DFT results

Compound, Symmetry, Case, Theory, Remark, Result, observed
Tl11HgNb4S16, I-4m2, -, LDA, "doubtful: the moment doesn't fit the electron count, so bands are partly filled on this k-mesh", largest spin moment on one atom 0.173 μB, -
VTaO4, C2/m, -, r2SCAN, -, largest spin moment on one atom 1.561 μB, -
molybdenum dichloride dioxide (MoO2Cl2), -, "substitutional fluorine on the oxygen site (site 2 of 2) in a sheet, site fraction 1/8", HSE06, doubtful: the result may have an error that comes from the set-up or the analysis, largest spin moment on one atom 0.258 μB, -
gadolinium fluorosulfide (GdSF), P4/nmm, -, BEEF-vdW, -, largest spin moment on one atom 6.757 μB, -
TaWV2S8, P-6m2, "substitutional nitrogen on the sulfur site (site 4 of 4), site fraction 1/24", HSE06+D3(BJ), -, largest spin moment on one atom 1.050 μB, -
Cs2MoBr6, Fm-3m, -, HSE06, -, largest spin moment on one atom 1.761 μB, -
Sr2CoZnO2Se2, Cm, -, r2SCAN, -, largest spin moment on one atom 2.277 μB, -
Cs2MgCrH6, P-3m1, -, PBEsol+SOC, -, "largest spin moment on one atom 1.920 μB; largest orbital moment on one atom, in size 0.030 μB", -
V2Se3, P-1, "(001) facet, 7.8 Å thick film", HSE06, not the ground state, largest spin moment on one atom 2.193 μB, -
Cs2RbFeF6, Fm-3m, -, HISS, -, largest spin moment on one atom 4.324 μB, -
VSb3Se8, R-3m, "freestanding sheet, 2 monolayers", LDA, -, largest spin moment on one atom 0.911 μB, -
Ta2CrPd9, P4/mmm, "neutral interstitial boron, simulation box of 24 atoms", r2SCAN, doubtful: the result may have an error that comes from the set-up or the analysis, largest spin moment on one atom 3.389 μB, -
Ca2CoO3, Immm, -, HSE06, -, largest spin moment on one atom 0.983 μB, -
NiAlNO, P4/nmm, "(100) surface, 5.3 Å film", HSE06, -, largest spin moment on one atom 1.436 μB, -
AuFeF6, P-1, -, LDA+U, -, largest spin moment on one atom 4.146 μB, -
Cs4NiAs2, R-3m, -, GAM, -, largest spin moment on one atom 0.837 μB, -
1T-vanadium(II) bromide, -, "freestanding sheet, 2 monolayers", LDA (VWN), not the ground state, largest spin moment on one atom 2.598 μB, -
La2Ni2O5, C2/c, -, EV93, "doubtful: the moment doesn't fit the electron count, so bands are partly filled on this k-mesh", largest spin moment on one atom 1.464 μB, -
BaSrLaFeO6, F-43m, -, WC, not the ground state, largest spin moment on one atom 2.421 μB, -
fergusonite lutetium tantalate, C2/c, "substitutional rhenium on the lutetium site, dopant: Re, 12.5%", r2SCAN, doubtful: the result may have an error that comes from the set-up or the analysis, largest spin moment on one atom 1.210 μB, -
AgCuF3, Pnma, "(100) surface, 5.5 Å film", HISS, doubtful, largest spin moment on one atom 0.843 μB, -
Cd11RuTe12, C2, -, PBEsol, "doubtful: the moment doesn't fit the electron count, so bands are partly filled on this k-mesh", largest spin moment on one atom 1.157 μB, -
FrK2As, Fm-3m, "substitutional silicon on the arsenic site, site fraction 1/8", r2SCAN, doubtful, largest spin moment on one atom 0.571 μB, -
orthorhombic LuFeO3, Pnma, -, HSE12s, -, largest spin moment on one atom 4.288 μB, "LuFeO3 (P63cm): ordered moment = 2.84 μB (for Fe, at 6 K, by neutron diffraction, on a bulk sol-gel sample)"
Rb4IrO4, I4/m, "(100) facet, 16.3 Å thick film", r²SCAN+D3(BJ)-ATM, not the ground state, largest spin moment on one atom 1.360 μB, -
K2Pd2CoS4, Fmmm, -, r2SCAN, -, largest spin moment on one atom 1.084 μB, -
NiVO4, C2/c, "(110) facet, 4.5 Å thick film", EV93, -, largest spin moment on one atom 0.738 μB, -
delafossite silver indium oxide, -, "substitutional antimony on the silver site, site fraction 1/7", MS0, "doubtful: differences from other cells or methods may come from unequal k-meshes, smearings or other settings", largest spin moment on one atom 0.423 μB, -
PrTeCl, P4/nmm, "(100) facet, 4.4 Å thick film", r2SCAN, -, largest spin moment on one atom 2.102 μB, -
CuC4N2H4Cl2, -, freestanding sheet, PBEsol, -, largest spin moment on one atom 0.531 μB, -
CuHgO2, C2/m, "(010) facet, 9.0 Å thick film", r2SCAN, -, largest spin moment on one atom 0.584 μB, -
TiMnO4, I-4m2, "(100) surface, 7.4 Å film", vdW-DF-C09, -, largest spin moment on one atom 2.617 μB, -